DFT results

Compound  Space group  System  Theory  Result  measured
TiSiO4  Cmmm  -  GGA-PBEsol  hole conductivity effective mass (directional harmonic mean) 1.853 m_0  -
Sn2Gd2O7  #227  under biaxial strain of -1.5% in the (001) plane  GGA-PBE  maximum site-projected spin moment 6.774 Bohr magnetons; strain energy 6.542 meV atom⁻¹; mean in-plane stress σ_∥ (positive = tensile) -4.970 GPa  unstrained Sn2Gd2O7 (pyrochlore, Fd-3m): ordered moment 6 μB (for Gd, 0.1 K, powder neutron diffraction)
SiO2  #20  under biaxial strain of +1% in the (001) plane  BKS (force field)  strain energy 0.585 meV atom⁻¹; mean in-plane stress σ_∥ (positive = tensile) 0.671 GPa  -
Zr3ScSi4  #44  -  GGA-PBE  density of states within about 0.2 eV of the Fermi energy 0.449 states/eV per atom  -
PbGe9  R3m  -  WC  volume 25 Å³ per atom  -
Al5CuMoTa  #123  -  r²SCAN  unit-cell parameter a 3.786 Å; c 8.357 Å; D_calc 6.589 g/cm3; nearest-neighbor distance averaged over all atoms 2.677 Å; minimum first-shell distance around Ta 2.677 Å; largest Ta–ligand distance in the first coordination shell 2.912 Å  -
GeTiO3  #148  -  GGA-PBEsol  hole conductivity effective mass (directional harmonic mean) 0.597 m_0  -
Ga2TeS  R-3m  -  GGA-PBEsol  DOS at E_F 0.418 states/eV per atom; mean Fermi velocity ⟨v_F⟩ 9.729 10⁵ m/s  -